Simulation summary

Formula  Space group  System  Method  Result  experimental value
Ag₃AlGa₂O₆  No. 12  on the lattice of Na3AlGa2O6  DFT-HSE06  calculated lowest direct band-gap energy E_dir 2.416 eV  -
Ca₃I₂MgPSb  No. 6  -  DSH  calculated lowest direct band-gap energy E_dir 1.799 eV  -
wolframite-type GaO₄Ta  No. 13  +1.2% biaxial strain in the (001) plane  B3LYP  calculated lowest direct band-gap energy E_dir 5.568 eV; strain energy E_s 3.282 meV per atom; average of the two in-plane principal stresses (tension taken as positive) 3.924 GPa  -
Ga₂O₆SnZn  No. 164  -  HSE06+D3(BJ)  calculated lowest direct band-gap energy E_dir 1.263 eV  -
GeHfO₈Sn₂  No. 35  -  DFT-HSE06  calculated lowest direct band-gap energy E_dir 3.685 eV  -
GaSeCl  P21/m  on the lattice of GaSCl  DD-PBE0  calculated lowest direct band-gap energy E_dir 4.116 eV  -
GeSc₂Te₄  No. 166  +1% biaxial strain in the (0001) plane  DFT-HSE06  calculated lowest direct band-gap energy E_dir 1.522 eV  -
rock-salt MgSe  -  -  TASK  calculated lowest direct band-gap energy E_dir 5.098 eV  MgSe (zincblende, F-43m): band gap 4.0 eV
MgO₆Ta₂  No. 136  -0.8% uniaxial strain along [110]  DFT-HSE06  calculated lowest direct band-gap energy E_dir 4.529 eV; strain energy E_s 0.861 meV per atom; uniaxial tensile stress (negative in compression) -3.047 GPa  MgO6Ta2 (P42/mnm): optical gap 4.28 eV (at an unstated temperature, from the absorption edge in transmission, on a single crystal)
AgBa₂Sb  No. 160  -  DFT-r2SCAN  calculated lowest direct band-gap energy E_dir 0.913 eV  -
CsLaO₂  No. 194  -  RS-DDH  calculated lowest direct band-gap energy E_dir 4.947 eV  -
BrI₃Rb₂Sn  No. 71  -  evGW@r2SCAN  calculated lowest direct band-gap energy E_dir 2.102 eV  -
As₃Ga₄P  No. 115  -  DFT-HSE06  calculated lowest direct band-gap energy E_dir 1.716 eV  As3Ga4P (alloy, F-43m): band gap 1.72 eV (film, photoluminescence)
zinc-blende SiGe  F-43m  +2.4% biaxial strain in the (110) plane, other dimensions held  HLE17  calculated lowest direct band-gap energy E_dir 0.981 eV  -
T2-MgAl2C2  P-3m1  -  DFT-HSE06  calculated lowest direct band-gap energy E_dir 3.881 eV  -
KCl2F  P4/mmm  on the lattice of RbCl2F  DFT-PBEsol  calculated lowest direct band-gap energy E_dir 2.362 eV  -
Al₃Ga₂N₅  No. 160  at 4 GPa  DFT-PBEsol  calculated lowest direct band-gap energy E_dir 2.962 eV  Al3Ga2N5 (alloy, P63mc): band gap 5.0 eV (film, 10 K, band-edge photoluminescence peak)
Al₂InN₃  No. 119  -3% uniaxial strain along [110]  DFT-PBEsol  calculated lowest direct band-gap energy E_dir 1.654 eV  -
Ba2CaSeO6  Fm-3m  -  DFT-HSE06  calculated lowest direct band-gap energy E_dir 4.481 eV  -
Ag₂SSiSrTe₃  No. 8  on the lattice of BaAg2SiSTe3  DFT-HSE06  calculated lowest direct band-gap energy E_dir 1.692 eV  -
CdCl₂O₂PbSr  No. 8  -  mBJ  calculated lowest direct band-gap energy E_dir 3.872 eV  -
Ba₂OP₂Sr₂  No. 139  +2% biaxial strain in the (001) plane  DFT-HSE06  calculated lowest direct band-gap energy E_dir 1.306 eV; strain energy E_s 7.836 meV per atom; average of the two in-plane principal stresses (tension taken as positive) 2.126 GPa  -
BrS₂Sb₂ScSe₂  No. 12  +2% uniaxial strain along [010]  DD-r2SCANH  calculated lowest direct band-gap energy E_dir 2.002 eV  -
InAl3P4  R3m  on the lattice of InAl3As4  DD-r2SCANH  calculated lowest direct band-gap energy E_dir 2.500 eV  -
As₂SSe₂  No. 166  -  M06-SX  calculated lowest direct band-gap energy E_dir 1.144 eV  -
BrLaO  No. 129  -  HSEsol  calculated lowest direct band-gap energy E_dir 5.094 eV  band gap 5.35 eV (powder, diffuse reflectance)
Cs₂HgNa₂P₂  No. 166  -  BLYP+D3(BJ)  calculated lowest direct band-gap energy E_dir 1.019 eV  -
Al₃AsP₂  No. 12  on the lattice of Ga3P2As  DFT-HSE06  calculated lowest direct band-gap energy E_dir 1.217 eV  -
Cl₆InSeTl  No. 82  -1.6% uniaxial strain along [001]  r2SCAN+rVV10  calculated lowest direct band-gap energy E_dir 2.527 eV  -
Al₂O₅Zr  No. 63  -  DSH  calculated lowest direct band-gap energy E_dir 8.407 eV  -
CaCu₂SiTe₄  No. 121  -  DFT-HSE06  calculated lowest direct band-gap energy E_dir 2.235 eV  -
AlGa₃P₄  No. 115  -  DD-r2SCANH  calculated lowest direct band-gap energy E_dir 2.361 eV  -